compound & space group & system & theory & remark & volume per atom [Å³/atom] & expt. \\
\hline
MoCo3Pt2Ni2 & P-4m2 & at 4 GPa & DFT (PBEsol) & - & 12.0 & - \\
cubic Ti2Co6B & Fm-3m, no. 225 & - & WC & - & 10.6 & - \\
Cd3HgS4 & R3m & +2% biaxial strain in the (11-20) plane & Stillinger-Weber (force field) & - & 25.6 & - \\
monoclinic Si2HCl5 & P2_1/c, no. 14 & - & HSE06+D3 & - & 28.6 & - \\
InGaSe2 & P42/m & - & DFT (PBEsol) & - & 34.8 & - \\
SnAsO4F & C2/m & - & DFT (r2SCAN) & - & 14.2 & - \\
cubic Cr7Ge & Pm-3, no. 200 & - & hybrid DFT (HSE06) & - & 11.4 & - \\
hexagonal Ti3Ru3Si2Ge & P-6, no. 174 & - & MACE-MPA-0 (machine-learned potential) & doubtful: it relaxed to a cell whose proportions differ from the given one's by over 8% & 14.5 & - \\
cubic ReNiSn & P-43m, no. 215 & - & SevenNet-0 (machine-learned potential) & - & 17.0 & - \\
C10H4N2S2 & P-1 & at 2 GPa & DFT-LDA & - & 10.2 & C10H4N2S2 (P-1) at ambient pressure: volume = 12.78 Å³/atom (173 K, diffraction) \\
orthorhombic Mg2Be3Se4Te & Imm2, no. 44 & - & MACE-MPA-0 (machine-learned potential) & - & 22.1 & - \\
Ir2Ni & Cmmm & - & DFT (PBEsol) & - & 13.0 & - \\